Simulation summary

## CaAlO(BO3) (Ccc2)
derived from the RPA on formation and cohesion (on r2SCAN's orbitals) results
RPA formation energy per O atom: -5.59 eV

## ScZnAl (Immm, no. 71)
the RPA on formation and cohesion (on r2SCAN's orbitals) results
atomisation energy per atom within the random phase approximation (RPA): 3.18 eV atom⁻¹
ΔEf^RPA: -0.422 eV atom⁻¹

## Y₃NiAlTe₇ (P6₃, no. 173)
r2SCAN+DMFT at 600 K results
magnetic-ion contribution to the states at the poorer edge of that gap: 0.00 %

## Hg₃Se₂F₂ (I2₁3, no. 199)
GW (G₀W₀@HSE06) results
computed bandgap energy: 3.45 eV

## Zr4Co2In4Sb (P2/m)
r2SCAN results
modulus of rigidity (G): 57 GPa
modulus of elasticity in tension: 145 GPa

## Ruddlesden-Popper Sr₂TiO₄
r2SCAN results
formation energy from the elements: -3.34 eV atom⁻¹
measured: formation enthalpy = -2288 kJ/mol (298 K, Kubaschewski's thermochemical tables)

## La₂CuFeO₆ (P2₁/c, no. 14)
r2SCAN results
modulus of rigidity (G): 75 GPa
modulus of elasticity in tension: 194 GPa

## Nb2MnFe3 (P63/mmc)
r2SCAN+DMFT at 600 K with a fixed double counting, paramagnetic results
DMFT gap in the paramagnetic phase: 0.0 eV
maximum instantaneous local moment along a single axis (DMFT): 2.17 Bohr magnetons
maximum persistent local moment μ_loc (one Cartesian component, paramagnetic DMFT): 0.61 Bohr magnetons